Computed values

According to HSE06+D3(BJ), Bi2OS2 (P4/nmm) has a calculated electronic band gap of 1.38 eV. Experimentally, Bi2OS2 (P4/nmm) has a band gap of 0.99 eV (tetragonal layered, CeOBiS2 type, powder, diffuse reflectance).

According to HSE06, Ba2PtI (P21/m) has a calculated electronic band gap of 0.00 eV.